First-principles data

Cd5MgSSe5 in R3, No. 146 was studied in PET-MAD-S 1.6 (machine-learned potential), where its cell volume per atom equals 27.8 A^3/atom. Ge2N2O in Cmc21, No. 36 was studied in r2SCAN+D3(BJ), where its cell volume per atom equals 13.6 A^3/atom. Experiment gives Ge2N2O (Cmc21) a volume of 13.68 Å³/atom (diffraction). Within DFT (PBEsol), Co3Pt in Pm-3m is found to have a cell volume per atom of 11.7 A^3/atom. Within HSE06 hybrid DFT, CdHgS4Zn2 in Cm, No. 8 is found to have a cell volume per atom of 22.7 A^3/atom. BaEu4Na in P4/mmm, No. 123 was studied in r2SCAN meta-GGA, where its cell volume per atom equals 46.0 A^3/atom. Within DFT (PBEsol), AgH5Rb4 in R-3m, No. 166 is found to have a cell volume per atom of 20.8 A^3/atom. Within DFT-LDA, CSi13 in I-4m2, No. 119 is found to have a cell volume per atom of 18.0 A^3/atom. BeZn3Te4 in P-4m2 (-1.2% biaxial strain in the (100) plane) was studied in SevenNet-l3i5 (machine-learned potential), where its cell volume per atom equals 27.5 A^3/atom. Within DFT (PBEsol), Au9Hf2Ti in P-3m1, No. 164 is found to have a cell volume per atom of 17.7 A^3/atom. Within HSE06 hybrid DFT, MgZrPdAg in F-43m is found to have a cell volume per atom of 18.2 A^3/atom. Ga (gallium) in Cmcm, No. 63 (external pressure of 6 GPa) was studied in DFT (PBEsol), where its cell volume per atom equals 16.8 A^3/atom. In experiments on Ga (Cmcm) at ambient pressure, the volume is 18.68 Å³/atom (257 K, diffraction). Cu3Sn in Pm-3m, No. 221 was studied in DFT-LDA, where its cell volume per atom equals 13.5 A^3/atom. Experiment gives Cu3Sn (Cmcm) a volume of 14.29 Å³/atom (293 K, diffraction). Within MACE-MPA-0 (machine-learned potential), PbSnSeTe in C2/m is found to have a cell volume per atom of 31.5 A^3/atom. AlPOTeSe2 in P1 was studied in MACE-MPA-0 (machine-learned potential), where its cell volume per atom equals 26.9 A^3/atom. Within HSE06 hybrid DFT, white tin (tin) (+1% uniaxial strain parallel to [100]) is found to have a cell volume per atom of 27.5 A^3/atom. In experiments on unstrained Sn (I41/amd), the volume is 27.06 Å³/atom (298 K, diffraction). CGe2Si4Sn in Pm, No. 6 was studied in r2SCAN meta-GGA, where its cell volume per atom equals 19.5 A^3/atom. CdGaInSe2Te2 in C2, No. 5 was studied in HSE06 hybrid DFT, where its cell volume per atom equals 31.6 A^3/atom. Within r2SCAN+D3(BJ)-ATM, CuGa2LaZn in I-4m2, No. 119 is found to have a cell volume per atom of 18.7 A^3/atom. Within r2SCAN meta-GGA, LuO4W in P2/c, No. 13 (external pressure of 15 GPa) is found to have a cell volume per atom of 10.9 A^3/atom. Within r2SCAN meta-GGA, Cu2I4Zn in I-42m, No. 121 is found to have a cell volume per atom of 31.4 A^3/atom. Within r2SCAN meta-GGA, Ag2BaSe2 in I4/mmm, No. 139 is found to have a cell volume per atom of 25.1 A^3/atom. Within DFT (PBEsol), fcc silver (+3% (111) biaxial strain) is found to have a cell volume per atom of 17.2 A^3/atom. When unstrained Ag (Fm-3m) is measured, the volume is 17.06 Å³/atom (diffraction). MgGeP2 (magnesium germanium phosphide) in Pna21, No. 33 was studied in DFT (PBEsol), where its cell volume per atom equals 22.0 A^3/atom. Within PET-OMat-S (machine-learned potential), BaMgTe2 in Cmcm, No. 63 is found to have a cell volume per atom of 37.6 A^3/atom. BLiMgN2 in I-4m2, No. 119 was studied in DFT (PBEsol), where its cell volume per atom equals 12.6 A^3/atom. Ca2S3O3 in C2 was studied in HSE06 hybrid DFT, where its cell volume per atom equals 17.5 A^3/atom. Br6CdLi2Sn in R3, No. 146 (-0.75% (10-10) biaxial strain) was studied in MACE-MPA-0 (machine-learned potential), where its cell volume per atom equals 28.4 A^3/atom. Ag2BaGa in R-3m, No. 166 was studied in AM05, where its cell volume per atom equals 26.0 A^3/atom. Within r2SCAN meta-GGA, ZrTiSi2O8 in Immm is found to have a cell volume per atom of 9.7 A^3/atom. Within r2SCAN meta-GGA, B4NbNi in Cmmm, No. 65 is found to have a cell volume per atom of 8.4 A^3/atom. NbV2In3 in C2/m was studied in r2SCAN-L, where its cell volume per atom equals 18.1 A^3/atom. CoPtRh2 in I-4m2, No. 119 was studied in HSE06 hybrid DFT (remark: doubtful), where its cell volume per atom equals 13.9 A^3/atom.